Simulation summary

Within optB86b-vdW, Ta substituting for Zr (next to 2 Ni and 10 Si) in orthorhombic Zr2NiSi3 (Fmmm) (1 in 8) is found to have an electronic DOS in a window of about ±0.4 eV centered on the Fermi energy of 0.300 states/eV per atom.
SnGeTe3 (P-31m) was studied in HSE12, where its electronic DOS in a window of about ±0.4 eV centered on the Fermi energy equals 0.273 states/eV per atom.
Within DFT (r2SCAN), Pt substituting for Pd (site 1 of 4) in trigonal Pd13Al9 (P-3m1) (1 in 26) is found to have an electronic DOS in a window of about ±0.4 eV centered on the Fermi energy of 0.297 states/eV per atom.
orthorhombic Hf3Co2Si3 (Cmcm) was studied in SOGGA, where its electronic DOS in a window of about ±0.4 eV centered on the Fermi energy equals 0.715 states/eV per atom.
Within DFT (PBEsol), tetragonal Ba2CaAu (P4/mmm) is found to have an electronic DOS in a window of about ±0.4 eV centered on the Fermi energy of 1.018 states/eV per atom.
Within DFT (r2SCAN), a neutral Ga-site vacancy (5-fold site) in tetragonal CaZnGa3 (I-4m2) (25-atom cell) is found to have an electronic DOS in a window of about ±0.4 eV centered on the Fermi energy of 0.295 states/eV per atom.
Within rev-vdW-DF2, a neutral Mn antisite on the Zn site in hexagonal Mn2ZnC (P6_3/mmc) (32-atom cell) is found to have an electronic DOS in a window of about ±0.4 eV centered on the Fermi energy of 0.704 states/eV per atom, a spin polarization around the Fermi energy of -8.49 %, a total magnetic moment per cell of 36.66 Bohr magnetons and a highest spin moment of any atom of 3.612 Bohr magnetons.
As substituting for P (8-fold site) in orthorhombic MgY2Rh4P3 (C222) (1 in 9) was studied in r2SCAN-L, where its electronic DOS in a window of about ±0.4 eV centered on the Fermi energy equals 0.448 states/eV per atom.
Ba substituting for K in tetragonal KTiF2Cl2 (P4/mmm) (1 in 4) was studied in DFT (PBEsol), where its electronic DOS in a window of about ±0.4 eV centered on the Fermi energy equals 0.379 states/eV per atom, its spin polarization around the Fermi energy equals 98.25 %, its total magnetic moment per cell equals 5 Bohr magnetons and its highest spin moment of any atom equals 0.915 Bohr magnetons.
Within DFT (r2SCAN), a neutral Ti antisite on the Al site (site 1 of 3) in tetragonal Sc4TiAl3 (P4/mmm) (32-atom cell) is found to have an electronic DOS in a window of about ±0.4 eV centered on the Fermi energy of 0.657 states/eV per atom, a spin polarization around the Fermi energy of 0.65 %, a total magnetic moment per cell of 14.51 Bohr magnetons and a highest spin moment of any atom of 1.669 Bohr magnetons.
Within MS-PBEl, Sb substituting for Se (next to 3 Mo) in orthorhombic NbMo3S4Se4 (Pmm2) (1 in 8) is found to have an electronic DOS in a window of about ±0.4 eV centered on the Fermi energy of 0.473 states/eV per atom.
Al substituting for Pt (site 2 of 4) in Pt9Zn2Sn (P4/mmm) (1 in 18) was studied in r2SCAN+SOC, where its electronic DOS in a window of about ±0.4 eV centered on the Fermi energy equals 0.536 states/eV per atom.
Within DFT (PBEsol), O substituting for N (next to 3 Ca and 3 Nb) in Ca4HfNb3N8 (R-3m) (6.25% O) is found to have an electronic DOS in a window of about ±0.4 eV centered on the Fermi energy of 0.309 states/eV per atom.
Within DFT (r2SCAN), orthorhombic FeB (Cmcm) is found to have an electronic DOS in a window of about ±0.4 eV centered on the Fermi energy of 0.457 states/eV per atom, a spin polarization around the Fermi energy of -47.50 % and a highest spin moment of any atom of 2.046 Bohr magnetons. As measured, FeB (Pnma) has an ordered moment of 1.1 μB (for Fe, 4 K, magnetisation).
Within DFT (PBEsol), Fe substituting for vanadium (site 1 of 2) in tetragonal V5MoSi2 (P-4m2) (1 in 20) is found to have an electronic DOS in a window of about ±0.4 eV centered on the Fermi energy of 0.927 states/eV per atom.
rhombohedral AgZn5Ga4 (R-3m) was studied in DFT (r2SCAN) (remark: doubtful), where its electronic DOS in a window of about ±0.4 eV centered on the Fermi energy equals 0.253 states/eV per atom.